Simulation summary

LiReO3 [Pnna] by DFT-r2SCAN -> crystal density 8.30 g cm⁻³, energy above the convex hull of competing phases 126 meV/atom, cohesion energy 5.32 eV atom⁻¹, D(E$_{F}$) 0.21 per eV per atom
Cu$_{2}$Zn$_{3}$SiS$_{6}$ [C2, monoclinic] by DFT-HSE06 -> net magnetic moment μ 0.00 μ_B/atom
MnFeB$_{2}$ [Pmc2$_{1}$, orthorhombic] by DFT-r2SCAN -> area-averaged γ of the equilibrium crystal shape (ECS) 2.44 J m-2, proportion of the equilibrium particle surface occupied by the dominant facet type 32 %, ECS flatness 1.06, elongation of the crystal's equilibrium form 1.07, Wulff crystal sphericity 0.93, formation energy ΔE$_{f}$ for a 5 nm crystallite -0.206 eV atom⁻¹
CaNdAlO$_{4}$ [Cmmm, orthorhombic], start: r²SCAN by GW (G₀W₀@r2SCAN) (remark: 4f levels left out) -> calculated bandgap energy 5.73 eV
wurtzite MgS by r2SCAN+rVV10 -> formation energy from the elements -1.65 eV atom⁻¹ [lab value: MgS (Fm-3m): formation enthalpy = -346 kJ/mol (298.15 K)]
Ta2Co2AlGe [P-4m2] by DFT-r2SCAN -> rms Fermi velocity 2.20 10⁵ m/s, intraband plasma frequency for a-axis polarisation 2.68 eV, ħω_p,b 2.68 eV, unscreened plasma frequency along c 2.94 eV
Li$_{2}$GaAl$_{3}$O$_{4}$N$_{2}$ [Pmc2$_{1}$, orthorhombic] by r2SCAN+rVV10 -> net magnetic moment μ 0.00 μ_B/atom
NiPd$_{3}$Cu$_{2}$In$_{2}$ [Fmmm, orthorhombic] by DFT-r2SCAN -> formation energy from the elements -0.31 eV atom⁻¹
(CO$_{2}$)$_{2}$(SO$_{3}$) [C2, monoclinic], (112) slab by r2SCAN+rVV10 -> surface energy 0.12 J m-2
Sn3GeTe4 [R3m] by r2SCAN+rVV10 -> B$_{0}$ 37 GPa
Lu$_{5}$GaTe$_{4}$ [C2/m, monoclinic], (31$\bar{2}$) slab by DFT-r2SCAN -> r2SCAN energy change on adsorption of NH$_{3}$ without dissociation -1.16 eV
AgIn$_{27}$As$_{27}$I [R3, rhombohedral] by HSEsol -> volume per atom 27.9 Å³ per atom
PdAlO$_{4}$ [Cmmm, orthorhombic], (010) slab by DFT-r2SCAN -> work function Φ 7.21 eV
BaMg$_{2}$Bi$_{2}$ [R$\bar{3}$m, rhombohedral] by HSE06+D3 -> volume per atom 32.4 Å³ per atom [lab value: BaMg2Bi2 (P-3m1): volume = 33.63 Å³/atom (diffraction)]
Fe10GaB3 [Fm-3m] by DFT-r2SCAN -> crystal density 7.29 g cm⁻³, energy above the convex hull of competing phases 103 meV/atom, cohesion energy 4.95 eV atom⁻¹, D(E$_{F}$) 0.41 per eV per atom
orthorhombic antiperovskite Ba$_{3}$SiO, hydrogen in an interstitial position by the study of a defect (r2SCAN, against HSE06's band edges) -> defect formation energy at mid-gap under the most favorable growth conditions 0.48 eV
Cs$_{3}$Na$_{9}$(BO$_{3}$)$_{4}$ [Cm, monoclinic] by DFT-r2SCAN -> modulus of rigidity 25 GPa, Young's modulus 64 GPa
CaMg$_{15}$O$_{16}$ [Pmmm, orthorhombic] by DFT-HSE06 -> volume per atom 9.6 Å³ per atom
N3SO2F [Cc] by r2SCAN+rVV10 -> calculated bandgap energy 4.89 eV
Sc$_{2}$TiO$_{5}$ [P2$_{1}$/m, monoclinic] by DFT-HSE06 -> net magnetic moment μ 0.00 μ_B/atom
Hf$_{2}$ZrNbWC$_{5}$ [P6$_{3}$mc, hexagonal] by DFT-r2SCAN -> net magnetic moment μ 0.00 μ_B/atom
Co$_{4}$AsP$_{3}$ [P2$_{1}$/m, monoclinic] by DFT-r2SCAN -> maximum on-site magnetic moment 0.40 Bohr magnetons, spontaneous magnetization 0.15 T, Fermi-level spin polarization magnitude 48 %, energy change from FM to the most stable non-FM ordering 6 meV per magnetic atom
La$_{8}$FeGa$_{3}$V$_{4}$O$_{24}$ [P$\bar{1}$, triclinic] by DFT-HSE06 -> formation energy from the elements -3.01 eV atom⁻¹
Ge$_{3}$SiO$_{8}$ [Cmmm, orthorhombic] by DFT-r2SCAN -> crystal density 5.81 g cm⁻³, cohesion energy 5.32 eV atom⁻¹